Simulation summary

| formula | case | measured | method | remark | result |
|---|---|---|---|---|---|
| gahnite (ZnAl2O4) | - | highest zone-centre phonon 758 cm⁻¹ (single crystal, Raman) | GGA-PBE | without LO-TO splitting | highest zone-center phonon 739 cm⁻¹ |
| hexagonal GaN | under biaxial strain of +1% in the (0001) plane | unstrained GaN (P63mc): volume 11.52 Å³/atom (diffraction) | r²SCAN | - | volume 12 Å³ per atom |